Simulation summary

Q: What does PBE give for N3 Ta2 V1 [P-6m2] (remark: doubtful)?
A: The near-Fermi-level density of states (DOS, window half-width ≈ 0.2 eV) is 0.073 states/eV per atom.

Q: What does PBE+D3(BJ) give for PbF4 (lead(IV) fluoride) [I4/mmm] (at a pressure of 2 GPa)?
A: The conduction-band effective mass is 0.65 m0.

Q: What does PBEsol give for Fe1 La1 O6 Sc2 [R3]?
A: The volumetric mass density is 5.180 g cm⁻³, the nearest-neighbor distance averaged over all atoms is 2.060 Å, the a-axis length is 5.447 Å, the lattice parameter c is 14.25 Å and the average Sc-site bond length (6 nearest neighbors) is 2.101 Å.

Q: What does PET-OMat-S (machine-learned potential) give for orthorhombic barium metatitanate (uniaxial strain ε = +3% along [010])?
A: The E_strained − E_unstrained is 4.937 meV atom⁻¹ and the axial stress under uniaxial loading (tensile positive) is 3.588 GPa.

Q: What does LDA give for Br3 Cl3 Sc2 [R3]?
A: The reciprocal of the direction-averaged inverse hole effective mass is 1.004 m0.

Task: estimate the r2SCAN result for Rb2NaFe2F7 [I4/mmm].
Answer: net magnetic moment μ 0.00 Bohr magnetons per atom

In the lab, Mg1 O3 Zn2 (alloy, P63mc) shows a band gap of 3.99 eV (film, optical transmission).
Q: What does HSE06@PBE give for Mg1 O3 Zn2 [Cm]?
A: The calculated E_g (direct) is 3.151 eV.

Task: estimate the PBEsol result for Cd2 Ge1 N4 Si1 [P2_1].
Answer: V/N 12.4 A^3/atom

Q: What does MACE-MPA-0 (machine-learned potential) give for Ru1 W3 [Pm-3n]?
A: The formation energy from the elements is 0.07 eV atom⁻¹.

Q: What does r2SCAN give for BaSrTi2O6 (BST 50/50) [P4/mmm]?
A: The conduction-band effective mass is 0.62 m0.

Q: What does PBEsol give for Co3 Rh1 [P-6m2] (uniaxial strain ε = +2.4% along [0001])?
A: The mean strain normal to the load axis is -0.505 %.

Q: What does HSE06 give for As5 In6 P1 [Pm]?
A: The calculated E_g (direct) is 0.529 eV.

Q: What does PBE give for N2 Nb1 V1 [Pmm2] ((001) in-plane biaxial strain of -0.8%)?
A: The longest N bond length in the first coordination shell is 2.189 Å and the strain along the (001) plane normal is 0.428 %.

When SrSnO3 (perovskite, Pnma) at ambient pressure is measured, the density is 6.434 g/cm³ (from unit-cell volume).
Task: estimate the r2SCAN result for SrSnO3 [Pm-3m] (at 20 GPa).
Answer: a-axis length 3.939 Å, volumetric mass density 6.911 g cm⁻³ and nearest-neighbor distance averaged over all atoms 2.133 Å

Task: estimate the r2SCAN result for O4 Ti1 W1 [I-4m2] ((001) in-plane biaxial strain of -2.25%).
Answer: a-axis length 3.813 Å, lattice parameter c 8.696 Å, volumetric mass density 7.765 g cm⁻³, nearest-neighbor distance averaged over all atoms 1.909 Å, shortest O nearest-neighbour distance 1.907 Å and longest O bond length in the first coordination shell 2.125 Å

Task: estimate the r2SCAN result for TaTiC2 [P-6m2].
Answer: V/N 11.8 A^3/atom

Task: estimate the HSE06@PBE result for Al4 N1 P3 [P-43m].
Answer: calculated energy gap 1.32 eV

Task: estimate the PBEsol result for a sheet of GeS (+0.5% biaxial strain in its plane) (remark: without LO-TO splitting).
Answer: highest phonon wavenumber at q = 0 (without LO–TO splitting) 332 cm^-1

Q: What does PBE give for Cr1 Si2 Sr1 [I4/mmm] (at a pressure of 4 GPa)?
A: The near-Fermi-level density of states (DOS, window half-width ≈ 0.2 eV) is 0.479 states/eV per atom.

Task: estimate the PBE result for Br1 Cs2 I1 [Fm-3m] ((001) in-plane biaxial strain of +1.6%).
Answer: lowest zone-center optical phonon frequency (negative if imaginary) 39.93 cm^-1

Task: estimate the PBE+U result for Cr3 Cu1 O8 Y1 [P3m1].
Answer: maximum spin magnetic moment on a single atom 2.660 Bohr magnetons

Q: What does PW91 give for Al1 Cu1 Ta2 [Pmmm] (remark: doubtful)?
A: The mean Fermi velocity ⟨v_F⟩ is 3.678 10⁵ m/s.

Q: What does PBE+D3(BJ) give for Mo4 S7 Se1 [P3m1]?
A: The conduction-band effective mass is 0.65 m0.

Q: What does PBEsol give for N1 Na2 O6 Sb1 [R32]?
A: The formation energy from the elements is -1.03 eV atom⁻¹.